Crystal; Space group; System; experiment; Functional; Result
MnTiSr2O6; P4/mmm; -; -; TPSS; magnetic moment per atom 0.30 μB/atom
AuPtFeCr; Pmm2; -; -; LDA; magnetic moment per atom 0.00 μB/atom
Ga3Al3As3Bi2Sb; Cm; -; -; MACE-MPA-0 (machine-learned potential); V/N 27.3 Å^3/atom
AlB3As4; P-6m2; -; -; PBE+D3(BJ); ΔH_f 0.72 eV atom⁻¹
Ni3MnTb3; P2_1/m; -; -; PBE; "lattice parameter a 4.081 Å; cell parameter along the b axis 13.10 Å; cell length c 5.381 Å; cell angle beta (conventional cell) 112.0 deg"
YMg; P-6m2; -; YMg (Pm-3m): volume = 27.20 Å³/atom (diffraction); MEAM (force field); V/N 28.5 Å^3/atom
Li2FCl; P4/mmm; -; -; PET-MAD-S 1.6 (machine-learned potential); ΔH_f -2.45 eV atom⁻¹
BiFeI; Pmn2_1; -; -; PBEsol; magnetic moment per atom 0.55 μB/atom
Ti4Cu3CaO12; Im-3; ε_biax = -0.75% in the (001) plane; unstrained Ti4Cu3CaO12 (Im-3): volume = 10.01 Å³/atom (diffraction); SevenNet-0 (machine-learned potential); V/N 10.3 Å^3/atom
Zr2GeSiO8; C2/m; -; -; SevenNet-l3i5 (machine-learned potential); ΔH_f -2.58 eV atom⁻¹
CuLiCl2; R-3m; at 3 GPa; -; r2SCAN; volume change -5.434 %
ZrGeO4; I-4m2; at 6 GPa; ZrGeO4 (I41/a) at ambient pressure: volume = 10.41 Å³/atom (diffraction); r²SCAN+rVV10; V/N 12.1 Å^3/atom